We ran PBEsol on C15 HfZn2 [Fd-3m] and found that its mean atomic volume is 16 Å³/atom. As measured, it has a volume of 16.34 Å³/atom (diffraction).
When hcp Cd is calculated with PET-OMAD-S (machine-learned potential), the mean atomic volume is 21 Å³/atom. Experimentally, Cd (P63/mmc) has a volume of 21.59 Å³/atom (diffraction).
We ran LDA on CaF2 [Fm-3m] (10 GPa) and found that its mean atomic volume is 12 Å³/atom. In experiments on CaF2 (Fm-3m) at ambient pressure, the volume is 13.58 Å³/atom (diffraction).
We ran SevenNet-l3i5 (machine-learned potential) on Hf2Ge [I4/mcm] (-0.75% biaxial strain in the (001) plane) and found that its mean atomic volume is 19 Å³/atom.
When ScInN2 [P3m1] is calculated with PET-OMat-S+D3(BJ) (machine-learned potential), the mean atomic volume is 15 Å³/atom.
We ran PET-MAD-S 1.6 (machine-learned potential) on Ru2CuAl [Fm-3m] and found that its mean atomic volume is 13 Å³/atom.
When TaMoC2 [P-6m2] is calculated with LDA, the mean atomic volume is 10 Å³/atom.
When antifluorite K2S (4 GPa) is calculated with r2SCAN+D3(BJ), the mean atomic volume is 29 Å³/atom. In experiments on K2S (Fm-3m) at ambient pressure, the volume is 33.65 Å³/atom (diffraction).
We ran PBE+D3(BJ) on BN [F-43m] (-2% uniaxial strain along [110]) and found that its mean atomic volume is 6 Å³/atom. Experimentally, unstrained BN (F-43m) has a volume of 5.91 Å³/atom (diffraction).
When AlBN2 [P3m1] (under biaxial strain of +1.2% in the (10-10) plane) is calculated with PBEsol, the mean atomic volume is 8 Å³/atom.
When NbMoSiC [P-6m2] is calculated with PBEsol, the mean atomic volume is 13 Å³/atom.
We ran PBEsol on half-Heusler MgPtSb [F-43m] and found that its mean atomic volume is 21 Å³/atom.